According to r²SCAN+rVV10, HgP₆ON₁₀ (space group C2/m) has a volume of 10.9 Å³/atom.
According to r²SCAN, Y6Ge17 (space group P63/mcm) has a volume of 22.1 Å³/atom.
At the r²SCAN level, NaTa₄Ni₂₀Cu₄Te₄ (space group P4/mmm) shows a mean surface energy of the equilibrium shape of 0.42 J/m², a share of the equilibrium shape on its main form of face of 83 %, a flatness of the equilibrium shape of 8.71, an elongation of the equilibrium shape of 1 and a sphericity of the equilibrium shape of 0.48.
At the GW (G0W0@r²SCAN) level, ordered In₀.₅Ga₀.₅N (space group P4̄m2) (start: r²SCAN) shows a computed band gap of 1.10 eV. In the lab, In0.5Ga0.5N (alloy, wurtzite, P63mc) shows a band gap of 1.75 eV (film, 295 K, optical absorption).
According to r²SCAN+rVV10, against HSE06's band edges, the point defect Pd_Ag in AgCdZnAlS₄ (space group I4̄) has a defect's donor level, below the conduction-band bottom of 2.05 eV, a defect's acceptor level, above the valence-band top of 1.96 eV, a defect's deepest level, from the nearer band edge of 0.86 eV, a peak energy of the acceptor's emission of 1.53 eV and a defect's classical barrier to capture of 1.38 eV.
According to r²SCAN, Si₂₂BAsO₄₈ (space group C2) has a shear modulus of 45 GPa and a Young's modulus of 101 GPa.
According to r²SCAN, FeCo₂B (space group Pnma) has a largest atomic moment of 2.79 μB, a magnetisation of 1.70 T and a size of the spin polarisation at Fermi level of 55 %.
At the r²SCAN level, SnGe₂₀Si₁₁ (space group I4̄2m) shows a computed band gap of 0.50 eV.